[LDA] PbBi2TiO6 [R3]: formation energy from the elements = -2.0 eV atom⁻¹
[PBE+D3(BJ)] AgBiSeTe [R3m]: formation energy from the elements = -0.1 eV atom⁻¹
[r²SCAN] WCrN2 [P3m1], at the lattice parameters of WMoN2: electronic density of states near the Fermi level (within about 0.2 eV) = 0.226 states/eV per atom, spin polarisation near the Fermi level = 33.43 %, max. atomic spin moment ms = 1.878 Bohr magnetons
[WC] YTaO4 [P-4m2] (remark: doubtful): electron band mass = 0.63 m_0
[r²SCAN] AgCu2Sn [Pm], +1.6% uniaxial strain along [010]: electronic density of states near the Fermi level (within about 0.2 eV) = 0.235 states/eV per atom, energy relative to the unstrained structure = 1.165 meV atom⁻¹, σ (uniaxial, tension positive) = 1.224 GPa
[GGA-PBE] ordered ZnS0.5Se0.5 [P3m1], under uniaxial strain of -1% in the [11-20] direction: average transverse strain = 0.278 %
[r²SCAN] Sr2AlTaO6 [P4/mmm], (110) in-plane biaxial strain of -0.75%: energy relative to the unstrained structure = 1.816 meV atom⁻¹, mean in-plane normal stress in the tension-positive convention = -2.878 GPa
[r²SCAN] TiSi3O8 [P-4m2], under uniaxial strain of +1% in the [001] direction (remark: doubtful): directional harmonic mean hole mass ⟨1/mh*⟩⁻¹ = 1.560 m_0
[vdW-DF-cx] PbGeO2 [P4/nmm]: average volume per atom = 18 Å^3/atom
[PET-OMAD-S (machine-learned potential)] PbSi7C4Ge4 [P3m1]: average volume per atom = 15 Å^3/atom
[GGA-PBEsol] MgCo6Ge6 [P6/mmm], under uniaxial strain of +1.2% in the [11-20] direction: average volume per atom = 13 Å^3/atom [measured: unstrained MgCo6Ge6 (P6/mmm): volume 13.27 Å³/atom (diffraction)]
[MACE-MPA-0+D3(BJ) (machine-learned potential)] Al6PAs3Sb2 [Pmm2], under uniaxial strain of +2.4% in the [010] direction: average volume per atom = 24 Å^3/atom
[HSE] Y2Zr2O5Se2 [I4/mmm], under 4 GPa: calculated lowest direct band-gap energy E_dir = 2.538 eV
[GGA-PBE] Sr2YTaO6 [Amm2] (remark: doubtful): directional harmonic mean hole mass ⟨1/mh*⟩⁻¹ = 0.872 m_0
[MACE-MPA-0 (machine-learned potential)] InGa2AlO6 [R3]: stiffness matrix element C44 = 73.67 GPa, ν_VRH = 0.300, polycrystalline longitudinal sound velocity = 7.002 km/s, transverse acoustic velocity vT in polycrystalline form = 3.745 km/s, Debye temperature derived from elastic moduli = 571.6 K
[PBE+U] gamma-CuBr [F-43m]: directional harmonic mean hole mass ⟨1/mh*⟩⁻¹ = 0.599 m_0 [measured: hole mass 1.4 m_e (weighted average)]